Within r2SCAN, Tb$_{2}$NiB$_{10}$ (Pbam) (remark: 4f levels left out) is found to have a calculated band gap of 0.00 eV.
MgTi$_{2}$O$_{4}$ (R3m) was studied in r2SCAN, where its calculated band gap equals 0.00 eV.
Within r2SCAN, Sc$_{2}$MoO$_{4}$(TeO$_{3}$)$_{2}$ (P2$_{1}$/c) is found to have a calculated band gap of 3.29 eV.
Within HSE06, ThOTe (P4/nmm) is found to have a calculated band gap of 1.42 eV. Experiment gives ThOTe (P4/nmm) an optical gap of 1.45 eV (at an unstated temperature, by optical absorption, on a single crystal).
Within HSE06, AcTaO$_{4}$ (I4$_{1}$/a) is found to have a calculated band gap of 6.57 eV.
In$_{2}$Ti$_{5}$N$_{3}$ (R-3m) was studied in r2SCAN, where its calculated band gap equals 0.00 eV.
Ba$_{2}$B$_{2}$O$_{5}$ (P2$_{1}$/c) was studied in HSE06, where its calculated band gap equals 5.74 eV.
Within GW (G0W0 from HSE06), Cd$_{3}$BeS$_{4}$ (I-42m) is found to have a calculated band gap of 3.33 eV.
Within r2SCAN+U, FeAlO3 (R-3) is found to have a calculated band gap of 2.47 eV.
BaCdPF (P4/nmm) was studied in HSE06, where its calculated band gap equals 1.87 eV.
Within HSE06, AgGa2Te3I (Cm) is found to have a calculated band gap of 1.32 eV.
Within r2SCAN+rVV10, Rb2Te5 (C2/m) is found to have a calculated band gap of 0.48 eV.